Computed values

PBEsol run on zinc selenide (ZnSe), -0.75% (110) biaxial strain (remark: without LO-TO splitting) finished: top zone-centre optical mode = 215 cm⁻¹ [experimental value: unstrained ZnSe (zincblende, F-43m): highest zone-centre phonon 207 cm⁻¹ (Raman scattering)]
PET-OMAD-S (machine-learned potential) run on Al3 As2 B1 P2 in P3m1, No. 156 (remark: without LO-TO splitting) finished: top zone-centre optical mode = 678 cm⁻¹
PBEsol run on Bi2 Ge1 Te4, freestanding sheet, in-plane ε_xx = ε_yy = +4% (remark: without LO-TO splitting) finished: top zone-centre optical mode = 156 cm⁻¹
GFN1-xTB (tight binding) run on PbSi3C4 in Amm2 (remark: without LO-TO splitting) finished: top zone-centre optical mode = 812 cm⁻¹
rev-vdW-DF2 run on fluorite-type magnesium fluoride (remark: doubtful; without LO-TO splitting) finished: top zone-centre optical mode = 388 cm⁻¹ [experimental value: MgF2 (P42/mnm): highest zone-centre phonon 515 cm⁻¹ (polarized Raman scattering at room temperature)]
r2SCAN run on Cs2SnI6 in Fm-3m (remark: without LO-TO splitting) finished: top zone-centre optical mode = 159 cm⁻¹
PET-OMat-S (machine-learned potential) run on N4 Os1 Zn4 in P4̄3m, No. 215 (remark: without LO-TO splitting) finished: top zone-centre optical mode = 641 cm⁻¹
PET-OMat-S (machine-learned potential) run on Co1 Cu3 Ni2 P3 in Amm2, No. 38 (remark: without LO-TO splitting) finished: top zone-centre optical mode = 374 cm⁻¹
PBEsol run on BST50 (BaSrTi₂O₆) in Fm3̄m, No. 225 (remark: without LO-TO splitting) finished: top zone-centre optical mode = 781 cm⁻¹
PBE run on Ba1 Hf1 O6 Pb1 Sr1 in Pmmm, No. 47, at the lattice parameters of BaSrHfTiO₆ (remark: without LO-TO splitting) finished: top zone-centre optical mode = 891 cm⁻¹
PBE run on Sn3Ge in P-4m2, -1.6% biaxial strain in the (001) plane (remark: without LO-TO splitting) finished: top zone-centre optical mode = 203 cm⁻¹
SevenNet-0 (machine-learned potential) run on Cd1 Mn1 Te2 in P3m1, No. 156 (remark: not the ground state; without LO-TO splitting) finished: top zone-centre optical mode = 165 cm⁻¹
PBEsol run on As1 Cl1 Ta1, freestanding sheet, uniaxial strain of +3.2% parallel to the shortest primitive vector, no Poisson relaxation (remark: without LO-TO splitting) finished: top zone-centre optical mode = 306 cm⁻¹
RPBE run on Ga1 In2 Lu1 in P4/mmm, No. 123 (remark: without LO-TO splitting) finished: top zone-centre optical mode = 141 cm⁻¹
PBE run on YIn2AlN4 in I4/mmm, at 2 GPa (remark: without LO-TO splitting) finished: top zone-centre optical mode = 585 cm⁻¹
vdW-DF run on Pb1 Sn1 Te2 in P4/mmm, No. 123, ε_[100] = +0.75%, uniaxial (remark: without LO-TO splitting) finished: top zone-centre optical mode = 68 cm⁻¹ [experimental value: unstrained Pb0.5Sn0.5Te (alloy, cubic rocksalt, Fm-3m): highest zone-centre phonon 29.04 cm⁻¹ (5 K, inelastic neutron scattering)]